DFT results

When MnPd8 in I4/mmm is calculated with r²SCAN, the magnetization M is 0.74 μB/atom. When a neutral W-on-Mo antisite in Zr2WMo3 in R-3m (24-atom cell, from the pure elements) is calculated with vdW-DF3-opt1 (remark: doubtful: it includes the strain energy of another functional's geometry), the defect formation enthalpy ΔHf is -0.02 eV. We ran HSE06 on Ge1 Li1 Lu1 Pd1 in F4̄3m and found that its theoretical largest gap near EF is 0.582 eV and its theoretical ε(lowest unoccupied) − ε(highest occupied) is 0.582 eV. We ran r²SCAN on germanium on the indium site (GeIn) in ordered In₀.₂Al₀.₈P in I4̄m2 (1 in 5) and found that its a-axis lattice constant is 3.918 Å, its lattice constant c is 27.77 Å, its average distance from the dopant site to its 4 nearest neighbors is 2.398 Å and its per-atom volume change ΔV/V0 is -0.854 %. When Co1 Cu4 Pt1 in P3̄m1 is calculated with PET-OMat-S (machine-learned potential), the shear modulus (VRH average) is 63.69 GPa, the Hill-averaged Young's modulus is 169.3 GPa, the C11 is 285.0 GPa, the C12 is 119.3 GPa, the C13 is 103.4 GPa and the C33 is 263.7 GPa. When a (100) film of IrSn4 (about 13 Å thick, with Ga for the outermost Sn) is calculated with HSE06, the theoretical bandgap energy is 0.00 eV. We ran GGA-PBEsol on the (1 0 1) face of Ga3 Ti5 in I4/mcm (4.4 Å film) and found that its surface energy σ is 1.96 J/m^2. When tin on the silicon site (SnSi) (site 6 of 7) in C3 Ge4 Si7 in P1 (1 in 14) is calculated with r²SCAN, the electronic density of states near the Fermi level (within about 0.4 eV) is 0.059 states/eV per atom. When Co1 Ni1 Pt2 in I4/mmm is calculated with LDA, the magnetization M is 0.78 μB/atom. We ran HSE06 on the (100) surface of Sc2V3O8 in C2/m (9.9 Å film) and found that its theoretical bandgap energy is 1.50 eV. When orthorhombic perovskite calcium ruthenium trioxide is calculated with SevenNet-0 (machine-learned potential), the cell volume per atom is 11.8 Å3/atom. As measured, CaRuO3 (Pnma) has a volume of 11.29 Å³/atom (diffraction). When the (101̄0) face of Bi2 Pd1 Y6 in P6̄2m (21.7 Å film) is calculated with r2SCAN+D3(BJ)-ATM, the electronic density of states near the Fermi level (within about 0.2 eV) is 1.160 states/eV per atom. We ran r2SCAN+D3(BJ) on hafnium triselenide (HfSe₃) in P2₁/m and found that its electronic density of states near the Fermi level (within about 0.4 eV) is 0.084 states/eV per atom. We ran GGA-PBEsol on the (1 0 1) face of Sn1 V8 in I4/mmm (8.6 Å film) and found that its electron work function is 3.73 eV. We ran HSE06+D3 on an isolated sheet of Br1 Cl2 Tl1 in Cm (1 layer) (remark: doubtful) and found that its electron affinity (EA) is 5.05 eV. We ran HSE06 on La2Zn2AlIn in Cm and found that its theoretical bandgap energy is 0.00 eV. When Mg1 Rh1 Y1 in Pnma is calculated with HSE06, the electronic density of states near the Fermi level (within about 0.4 eV) is 0.434 states/eV per atom. When the (10-10) surface of Zr2Co3Al in P63/mmc (4.4 Å film) is calculated with r²SCAN, the electronic density of states near the Fermi level (within about 0.2 eV) is 0.909 states/eV per atom, the spin polarisation near the Fermi level is -20.75 % and the largest local spin magnetic moment μ_spin is 1.897 μB. When a neutral missing tantalum atom (VTa) (site 3 of 3) in Hf1 Mo6 Ta5 in Immm (24-atom cell) is calculated with r²SCAN, the mean radial displacement of the defect's first coordination shell (positive outward) is -0.052 Å and the maximum displacement of a host atom from its unrelaxed position is 0.074 Å. We ran r²SCAN on a neutral missing vanadium atom (Va_V) in lanthanum vanadium trioxide (LaVO₃) in R3̄c (30-atom cell) (remark: not the ground state) and found that its mean radial displacement of the defect's first coordination shell (positive outward) is 0.162 Å and its maximum displacement of a host atom from its unrelaxed position is 0.273 Å. We ran GGA-PBEsol on rhodium on the cobalt site (RhCo) (site 2 of 4) in Co8 Mo1 Nb2 Ta1 in P3m1 (1 in 24) and found that its a-axis lattice constant is 4.690 Å, its lattice constant c is 7.683 Å, its average distance from the dopant site to its 6 nearest neighbors is 2.425 Å and its per-atom volume change ΔV/V0 is 1.001 %. When a neutral Pd vacancy (site 4 of 5) in ZrPd14Bi in P4/mmm (32-atom cell, from the pure elements) is calculated with GGA-PBEsol, the defect formation enthalpy ΔHf is 0.99 eV. When antimony on the cobalt site (SbCo) in Heusler TaCo₂Al (1 in 16) is calculated with r²SCAN, the a-axis lattice constant is 5.994 Å, the average distance from the dopant site to its 8 nearest neighbors is 2.738 Å and the per-atom volume change ΔV/V0 is 3.688 %. When the (0 1 0) face of Nb1 Rb1 S3 in Cmc2₁ (6.1 Å film) is calculated with HSEsol, the electron affinity (EA) is 4.36 eV.